Computed values

formula & space group & system & observed & method & remark & result \\
\hline
Sr3MnNi2O9 & P-3m1 & - & - & HSE06 & doubtful: it includes the strain energy of another functional's geometry & energy of mixing ΔE_mix (reference states: SrNiO3 and SrMnO3, both in space group Pm-3m) 13.78 meV per atom \\
SnIn & #59 & (001) surface, 20.1-Å-thick slab & - & rev-vdW-DF2 & doubtful & vacuum work function 4.22 eV \\
Mg2RhIn3 & Pmma & neutral Mg-on-In antisite (8-fold site), 24-atom cell, from the pure elements & - & HSE06 & doubtful: it includes the strain energy of another functional's geometry & formation energy 0.31 eV \\
In6P4AsSb & #5 & neutral phosphorus monovacancy (VP) (site 4 of 4), 36-site supercell & - & HSE12s & doubtful & total spin moment ms of the cell 1 Bohr magnetons \\
CuAg2FrSe2 & #12 & neutral silver monovacancy (VAg), 24-site supercell & - & r²SCAN & doubtful: the moment doesn't fit the electron count, so bands are partly filled on this k-mesh & total spin moment ms of the cell 0.888 Bohr magnetons; largest local spin magnetic moment μ_spin 0.127 Bohr magnetons \\
LuFrS2 & - & thin film exposing the (11-20) face, thickness: approx. 8 Å, indexing: ordered cell, substitution: K for outermost Fr & - & r²SCAN & - & electron affinity χ 1.91 eV \\
SiC (silicon carbide) & #38 & - & SiC (6H, P63mc): band gap = 3.0 eV (UV-Vis-NIR transmission) & HSE06 & - & calculated maximum bandgap in the neighbourhood of the Fermi energy 1.059 eV; calculated ε(lowest unoccupied) − ε(highest occupied) 1.059 eV \\
AgLaSrSTe2 & #63 & - & - & PBEsol+D3 & - & electron effective mass 0.64 m_e \\
Nb5B2As & #69 & neutral niobium monovacancy (VNb) (3-fold site), 32 atoms per supercell, pure elements as reference & - & HSE06 & doubtful: it includes the strain energy of another functional's geometry & formation energy 4.60 eV \\
Al2Pd5Y & #139 & (100) surface, 6.1-Å-thick slab & - & r²SCAN & doubtful & average DOS within approximately ±0.2 eV of the Fermi level 0.290 states/eV per atom \\
ilmenite-type zinc metatitanate & - & - & - & Hartree-Fock & - & atomic volume 10.6 Å³/atom \\
Al3Cu2 & #164 & (11-20) surface, 6.1-Å-thick slab & - & HISS & - & calculated bandgap 0.00 eV \\
CuNi3La & #74 & neutral nickel monovacancy (VNi) (8-fold site), 30 atoms per supercell, pure elements as reference & - & GGA-PBEsol & - & formation energy 0.78 eV \\
K7RbH2Cl2Br4 & #8 & - & - & LDA & doubtful: it includes the strain energy of another functional's geometry & ΔEf -1.70 eV per atom \\
Ge3As2P & #12 & two-dimensional crystal, 2 monolayers & - & rVV10 & - & hole effective mass (harmonic mean over directions) 0.617 m_e \\
Al2ZnCu4Sc & #123 & neutral copper-on-scandium antisite (CuSc), 32-site supercell & - & r²SCAN & - & mean outward displacement of first-shell atoms from the defect site -0.066 Å; maximum host-atom displacement 0.102 Å \\